formula, space group, system, theory, remark, highest zone-center phonon [cm⁻¹], lab value
Sc2In2AlN5, Cm, -, DFT-PBEsol, without LO-TO splitting, 629, -
In2O3, C2/c, -, DFT-PBEsol, without LO-TO splitting, 658, "In2O3 (cubic bixbyite, Ia-3): highest zone-centre phonon 636.2 cm⁻¹ (single crystal, 10 K, Raman spectroscopy)"
GaAlAsSb, R3m, +1.6% biaxial strain in the (0001) plane, PET-OMAD-S (machine-learned potential), without LO-TO splitting, 348, -
NaCl-type NbC, -, on the lattice of NbN, MACE-MPA-0 (machine-learned potential), without LO-TO splitting, 474, "unstrained NbC (Fm-3m): zone-centre TO phonon 17 THz, or 567 cm⁻¹ (zone-centre optical mode, TO and LO not distinguished)"
FeCoPtNi, Pmmm, -, optB88-vdW, without LO-TO splitting, 244, -
zinc-blende AlSb, -, -, RPBE, without LO-TO splitting, 306, highest zone-centre phonon 319 cm⁻¹ (infrared reststrahlen reflectivity)
LiHgP, F-43m, +3% biaxial strain in the (111) plane, PET-MAD-S 1.6+D3(BJ) (machine-learned potential), without LO-TO splitting, 269, -
ordered Sn0.125Si0.875, Pmm2, -, GFN1-xTB (tight binding), without LO-TO splitting, 465, -
MgCdSSe, R3m, -2.4% uniaxial strain along [0001], PET-OMat-S (machine-learned potential), without LO-TO splitting, 332, -
3R-WS2, -, +3.6% shear strain between [1-100] and [0001], PET-OMAD-S+D3(BJ) (machine-learned potential), without LO-TO splitting, 433, "WS2 (P63/mmc): highest zone-centre phonon 438 cm⁻¹ (at 300 K, by infrared reflectance, on a pressed pellet)"
PbHgSe2, P3m1, -, rVV10, without LO-TO splitting, 161, -
MnCoP, P-62m, -, MACE-MPA-0 (machine-learned potential), without LO-TO splitting, 392, -
V2WCN2, Pm, -, SevenNet-l3i5 (machine-learned potential), without LO-TO splitting, 725, -
ordered CdSe0.5Te0.5, P4/mmm, -, MACE-MPA-0 (machine-learned potential), without LO-TO splitting, 122, -
cubic BaZrO3, -, -, MACE-MPA-0 (machine-learned potential), without LO-TO splitting, 477, "highest zone-centre phonon 516 cm⁻¹ (cubic perovskite, single crystal, infrared reflectivity with Kramers-Kronig analysis)"
LiRuCd2, Fm-3m, on the lattice of LiRuIn2, DFT-PBE, without LO-TO splitting, 311, -
SmY, P63/mmc, -, MACE-MPA-0 (machine-learned potential), not the ground state; without LO-TO splitting, 112, -
KRbInNaCl6, F-43m, -, PET-OMat-S (machine-learned potential), without LO-TO splitting, 285, -
hcp Ru, P63/mmc, -1% biaxial strain in the (0001) plane, DFT (LDA), without LO-TO splitting, 275, -
Na2Cd3Te4, P-43m, -, PET-OMAD-S (machine-learned potential), without LO-TO splitting, 227, -
RuIr3Sn4, R3, -, PET-OMat-S (machine-learned potential), without LO-TO splitting, 194, -
Ta2NbAl9, Fmmm, -, PET-OMat-S (machine-learned potential), without LO-TO splitting, 378, -
ordered In0.5Ga0.5Te, P-6m2, -, PET-OMat-S+D3(BJ) (machine-learned potential), without LO-TO splitting, 269, -
ordered Mg0.5Cd0.5S, P3m1, -2% uniaxial strain along [11-20], DFT-PBEsol, without LO-TO splitting, 335, -
neighborite (NaMgF3), -, +1.5% biaxial strain in the (001) plane, DFT-PBEsol, without LO-TO splitting, 474, -
PtS2, Fd-3m, on the lattice of SnS2, PET-OMat-S (machine-learned potential), without LO-TO splitting, 334, "PtS2 (P-3m1): highest zone-centre phonon 343 cm⁻¹ (film, Raman)"
GaAl2, P-3m1, "+2.4% biaxial strain in the (0001) plane, other dimensions held", PET-OMat-S (machine-learned potential), without LO-TO splitting, 253, -
Ca2ScTaO6, P4/mmm, -, SevenNet-0 (machine-learned potential), without LO-TO splitting, 809, -
HfTiN2Cl2, Pmm2, -, PBE+D3(BJ), without LO-TO splitting, 702, -
YSc4In2N7, R3m, -, PET-OMAD-S (machine-learned potential), without LO-TO splitting, 628, -
TaNbCN, P3m1, -1.2% biaxial strain in the (10-10) plane, DFT-PBEsol, without LO-TO splitting, 697, -
hcp Ag, P63/mmc, +3% biaxial strain in the (0001) plane, DFT-PBEsol, without LO-TO splitting, 177, -